DFT results

Compound & Space group & System & experiment & Theory & Remark & Result \\
\hline
Mg₂TiSnO₆ & R3 & (101̄0) in-plane biaxial strain of -3.6% & - & PBEsol & - & calculated smallest direct gap 3.123 eV \\
Ga₅AlN₆ & R3 & uniaxial [0001] strain of +1%, laterally clamped & - & r²SCAN+D3(BJ) & - & hole conductivity effective mass (directional harmonic mean) 0.556 m0 \\
PZT 50/50 (Pb₂ZrTiO₆) & P4mm & (100) in-plane biaxial strain of -2.4% & - & PBE & - & hole conductivity effective mass (directional harmonic mean) 0.513 m0; strain energy E_s 8.046 meV/atom; mean in-plane normal stress in the tension-positive convention -3.734 GPa \\
ZnSiS₃ & Cc & under uniaxial strain of +3% in the [001] direction & - & PBEsol & doubtful & hole conductivity effective mass (directional harmonic mean) 1.516 m0 \\
rock-salt TiN & Fm-3m & +3% uniaxial strain along [001] & - & GFN1-xTB (tight binding) & - & strain energy E_s 6.945 meV/atom; longitudinal stress in uniaxial tension (+) or compression (−) 7.285 GPa \\
Ge3Si3N8 & Pm & -0.75% uniaxial strain along [010] & - & PBEsol & - & conduction-band effective mass 0.38 m0 \\
bcc palladium & - & - & Pd (Fm-3m): volume = 14.75 Å³/atom (diffraction) & PBEsol & - & mean atomic volume 15 A^3/atom \\
SiGe & Cm & under uniaxial strain of +0.8% in the [010] direction & - & SevenNet-0 (machine-learned potential) & - & mean atomic volume 22 A^3/atom \\